Calculated properties

[SCAN+rVV10] full-Heusler ScPd₂Sn, +3% uniaxial deformation along [001]: density of states within about 0.2 eV of the Fermi level = 0.438 states/eV per atom, mean Fermi velocity = 5.269 10⁵ m/s, energy relative to the unstrained cell = 1.578 meV/atom, uniaxial stress, positive in tension = 0.823 GPa
[DFT-PBEsol] Mg2Cd2ZnTe5 (R3m), +2.25% shear strain between [0001] and [1-100]: energy relative to the unstrained cell = 0.599 meV/atom, shear stress = 0.261 GPa
[revTPSS] SrAlO₃ (Pm-3m, no. 221): density of states within about 0.2 eV of the Fermi level = 0.731 states/eV per atom
[vdW-DF2] Pd4AuCu (P4/mmm): calculated band gap = 0.0 eV
[DFT-PBEsol] Ca2PdAgP2 (P-6m2): lowest optical phonon at the zone centre (negative if imaginary) = 75.24 cm⁻¹, resistivity from phonons at 300 K (in the basal plane) = 11.48 μΩ cm, electron-phonon coupling constant λ = 0.254, electrons' mean free path at 300 K = 13.55 nm
[SevenNet-l3i5+D3(BJ) (machine-learned potential)] BaCaF₂ (R-3m, no. 166), +0.8% uniaxial deformation along [11-20]: lowest optical phonon at the zone centre (negative if imaginary) = 89.26 cm⁻¹
[SG4] Al₅As₂Sb₃ (R3m, no. 160): volume = 26 Å³/atom
[r²SCAN+rVV10] Sr₂PtO₄ (Imma, no. 74): mean electron effective mass = 1.26 m_e
[DFT-PBEsol] BaMg₂Se₃ (Immm, no. 71): volume = 26 Å³/atom
[PBEsol on HSE06 bands with spin–orbit coupling] ZnSiN2 (I-42d), +0.5% biaxial strain in the (001) plane: electron mobility at 300 K (mean over directions) = 379.1 cm²/(V s), electron mobility at 300 K (in the strained plane, on average) = 422.8 cm²/(V s), electron mobility at 300 K (normal to the strained plane) = 291.8 cm²/(V s), hole mobility at 300 K (mean over directions) = 46.53 cm²/(V s), hole mobility at 300 K (in the strained plane, on average) = 47.80 cm²/(V s), hole mobility at 300 K (normal to the strained plane) = 44.00 cm²/(V s)
[TM] Zr₃Al (Pmmn, no. 59), same cell size and shape as Zr₃Sn (remark: doubtful: the average over energy may be far from the value at the Fermi level itself, and can even change the other way): density of states within about 0.2 eV of the Fermi level = 0.956 states/eV per atom
[DFT-PBEsol] BaAg₂Se₂ (I4/mmm, no. 139): shear modulus (Hill average) = 22.28 GPa, Young's modulus (Hill average) = 59.16 GPa, elastic constant C11 = 96.56 GPa, elastic constant C12 = 33.90 GPa, elastic constant C13 = 41.20 GPa
[DFT-HSE06] CaPt₃B (P4mm, no. 99): formation energy = -0.8 eV/atom
[HSE06+D3(BJ)] TeO₃ (Pnnm, no. 58): volume = 11 Å³/atom; vs observed: TeO3 (R-3c): volume 11.35 Å³/atom (diffraction)
[RPA@r²SCAN] 2H-AgAlO₂: energy relative to the R-3m structure = -1.04 meV/atom
[DFT (LDA)] CdHg3Zn4Te8 (P3m1) (remark: doubtful: it includes the strain energy of another functional's geometry): formation energy = -0.2 eV/atom